Simulation summary

Q: What does LAK give for a Ta substitutional on Zr (next to 4 S and 4 Se) in a sheet of S2 Se1 Zr1 (substituted fraction x = 1/8)?
A: The calculated max. energy gap near E_F is 0.821 eV and the calculated E_gap (HOMO-LUMO) is 0.000 eV.

Task: estimate the PBEsol+D3(BJ) result for a neutral O-site vacancy in Mg1 O2 Zn1 (R-3m) (28-atom supercell).
Answer: calculated max. energy gap near E_F 2.521 eV and calculated E_gap (HOMO-LUMO) 2.521 eV
In experiments on Mg0.5Zn0.5O (alloy), the band gap is 4.5 eV (film).

Task: estimate the GFN1-xTB (tight binding) result for Ge1 Si1 (Pmma).
Answer: calculated max. energy gap near E_F 0.259 eV and calculated E_gap (HOMO-LUMO) 0.259 eV
When Si0.5Ge0.5 (alloy, amorphous) is measured, the optical gap is 1.45 eV (film, hydrogenated a-Si,Ge:H, about 50 at.% Ge, glow discharge, Tauc plot).

Q: What does mBJ give for O4 Si1 Sn1 (P-421m)?
A: The calculated max. energy gap near E_F is 3.596 eV and the calculated E_gap (HOMO-LUMO) is 3.596 eV.

Q: What does GFN1-xTB (tight binding) give for the neutral O interstitial in Ge1 Si5 (Cm) (36-atom supercell)?
A: The calculated max. energy gap near E_F is 0.314 eV and the calculated E_gap (HOMO-LUMO) is 0.314 eV.

Q: What does HSEsol give for a neutral Si-on-C antisite defect (site 4 of 6) in C6 Si5 Ti1 (P3m1) (48-atom supercell)?
A: The calculated max. energy gap near E_F is 0.356 eV and the calculated E_gap (HOMO-LUMO) is 0.356 eV.

Q: What does vdW-DF-cx give for a neutral Si-on-Ge antisite defect in Ge1 O8 Si3 (Cmmm) (48-atom supercell)?
A: The calculated max. energy gap near E_F is 3.499 eV and the calculated E_gap (HOMO-LUMO) is 3.499 eV.

Q: What does DFT-PBEsol give for an As substitutional on Ge (site 1 of 9) in Ge3 Si1 (P1) (substituted fraction x = 1/27)?
A: The calculated max. energy gap near E_F is 0.258 eV and the calculated E_gap (HOMO-LUMO) is 0.000 eV.

Q: What does hybrid DFT (HSE06) give for Ge3 N4 (I-43d)?
A: The calculated max. energy gap near E_F is 3.388 eV and the calculated E_gap (HOMO-LUMO) is 3.388 eV.

Task: estimate the DFT-PBEsol result for a neutral native In interstitial in Ga1 In2 O6 Sc1 (R3) (40-atom supercell).
Answer: calculated max. energy gap near E_F 1.524 eV and calculated E_gap (HOMO-LUMO) 0.000 eV

Q: What does hybrid DFT (HSE06) give for Cu1 I1 In1 P1 (I212121)?
A: The calculated max. energy gap near E_F is 1.042 eV and the calculated E_gap (HOMO-LUMO) is 1.042 eV.

Task: estimate the DFT-PBE result for a neutral Li-site vacancy in Li2 O1 (R-3m) (+1.6% biaxial strain in the (111) plane, 24-atom supercell).
Answer: calculated max. energy gap near E_F 5.249 eV and calculated E_gap (HOMO-LUMO) 0.000 eV
In experiments on undoped Li2 O1 (Fm-3m), the optical gap is 6.6 eV (optical absorption).

Task: estimate the HSE06@PBE result for a neutral Te vacancy (next to 4 Mg) in MgCdZnTe3 (P3m1) (48-atom cell).
Answer: calculated max. energy gap near E_F 1.397 eV and calculated E_gap (HOMO-LUMO) 1.397 eV

Q: What does DFT-PBEsol give for a neutral S-site vacancy (next to 1 Cd and 3 Zn) in Cd1 S2 Se1 Zn2 (P3m1) (24-atom supercell)?
A: The calculated max. energy gap near E_F is 0.703 eV and the calculated E_gap (HOMO-LUMO) is 0.703 eV.

Task: estimate the PBE+D3 result for a neutral Ge-on-Mg antisite defect (site 1 of 2) in Ge1 Mg4 O8 Si1 (P3m1) (28-atom supercell).
Answer: calculated max. energy gap near E_F 2.102 eV and calculated E_gap (HOMO-LUMO) 2.102 eV

Q: What does PBE0@PBE give for a Cd substitutional on Na in Cl3 K2 Na1 (P-3m1) (substituted fraction x = 1/4)?
A: The calculated max. energy gap near E_F is 3.490 eV, the calculated E_gap (HOMO-LUMO) is 1.593 eV, the net spin magnetic moment per cell is 0.982 μ_B and the largest on-site spin moment is 0.251 μ_B.

Q: What does HSE06@PBE give for a neutral Al-on-Ga antisite defect (site 3 of 3) in Al2 Ga3 N5 (Cm) (30-atom supercell)?
A: The calculated max. energy gap near E_F is 4.012 eV and the calculated E_gap (HOMO-LUMO) is 4.012 eV.
In experiments on Al0.4Ga0.6N (alloy, wurtzite, P63mc), the band gap is 4.22 eV (film, 295 K, optical transmission).

Q: What does DFT-PBEsol give for C2 Si1 Ti1 (P3m1)?
A: The calculated max. energy gap near E_F is 1.039 eV and the calculated E_gap (HOMO-LUMO) is 1.039 eV.

Q: What does DFT-PBE give for a neutral Si vacancy (site 2 of 2) in α-Si3N4 (P31c) (28-atom cell)?
A: The calculated max. energy gap near E_F is 3.542 eV and the calculated E_gap (HOMO-LUMO) is 0.000 eV.
When undoped Si3N4 (P31c) is measured, the optical gap is 5.6 eV (powder, diffuse reflectance edge).

Q: What does HSE06@PBE give for Al4 Cd1 O7 (C2/c)?
A: The calculated max. energy gap near E_F is 4.860 eV and the calculated E_gap (HOMO-LUMO) is 4.860 eV.

Task: estimate the AM05 result for alpha-GeTe (R3m) (remark: doubtful: the k-points may have missed a band edge, or a crossing of bands).
Answer: calculated max. energy gap near E_F 0.503 eV and calculated E_gap (HOMO-LUMO) 0.503 eV
Measurements on GeTe (R3m) find an optical gap of 0.8 eV (crystalline, approximate absorption edge, probably Burstein-shifted above the true gap).

Q: What does r2SCAN+D4 give for a neutral O-site vacancy in Cu1 Li2 O2 (Immm) (25-atom supercell) (remark: doubtful)?
A: The calculated max. energy gap near E_F is 0.695 eV.

Task: estimate the DFT (r2SCAN) result for a neutral Cd-site vacancy in spinel CdCr2Se4 (Fd-3m) (28-atom supercell) (remark: doubtful: the moment doesn't fit the electron count, so bands are partly filled on this k-mesh).
Answer: calculated max. energy gap near E_F 0.604 eV and calculated E_gap (HOMO-LUMO) 0.000 eV
Experimentally, undoped CdCr2Se4 (spinel, Fd-3m) has an optical gap of 1.32 eV (absorption edge).

Q: What does DFT (r2SCAN) give for a Nb substitutional on Mo (next to 5 S and 1 Se) in Mo4 S4 Se3 Te1 (Pm) (25% Nb substitution)?
A: The calculated max. energy gap near E_F is 0.429 eV and the calculated E_gap (HOMO-LUMO) is 0.000 eV.

Q: What does B3LYP give for Li2CrO4 (Cmcm)?
A: The calculated max. energy gap near E_F is 4.181 eV and the calculated E_gap (HOMO-LUMO) is 4.181 eV.

Q: What does hybrid DFT (HSE06) give for stannite-type Cu2HgSnSe4?
A: The calculated max. energy gap near E_F is 0.298 eV and the calculated E_gap (HOMO-LUMO) is 0.298 eV.
When Cu2HgSnSe4 (I-42m) is measured, the band gap is 0.17 eV (stannite, 300 K, direct).

Task: estimate the PBE0@PBE result for a neutral Se vacancy (site 1 of 3) in gamma-In2Se3 (P61) (30-atom cell).
Answer: calculated max. energy gap near E_F 2.384 eV and calculated E_gap (HOMO-LUMO) 2.384 eV
In experiments on undoped In2Se3 (γ, P61), the band gap is 1.81 eV.

Q: What does DFT-PBE give for Ge7Si3 (Cm)?
A: The calculated max. energy gap near E_F is 0.375 eV and the calculated E_gap (HOMO-LUMO) is 0.375 eV.

Task: estimate the DFT-PBEsol result for a Cl substitutional on O (site 3 of 3) in K1 La1 O6 Ti2 (P4/mmm) (8.33% Cl substitution) (remark: doubtful: the moment doesn't fit the electron count, so bands are partly filled on this k-mesh).
Answer: calculated max. energy gap near E_F 2.000 eV and calculated E_gap (HOMO-LUMO) 0.000 eV

Q: What does RPBE give for a Ta substitutional on Zr (4-fold site) in Ge1 O8 Zr3 (I-42m) (substituted fraction x = 1/6)?
A: The calculated max. energy gap near E_F is 3.591 eV and the calculated E_gap (HOMO-LUMO) is 0.000 eV.

Task: estimate the DFT-PBEsol result for a neutral Ga-on-Al antisite defect (site 2 of 3) in Al3 Ga1 O6 (R3) (40-atom supercell).
Answer: calculated max. energy gap near E_F 4.600 eV and calculated E_gap (HOMO-LUMO) 4.600 eV
Experimentally, Al3 Ga1 O6 (alloy, R-3c) has a band gap of 7.88 eV (film, XPS energy-loss onset).

Q: What does rev-vdW-DF2 give for an As substitutional on Te (site 1 of 5) in Mo3 Se3 Te5 W1 (P3m1) (substituted fraction x = 1/15)?
A: The calculated max. energy gap near E_F is 0.509 eV and the calculated E_gap (HOMO-LUMO) is 0.000 eV.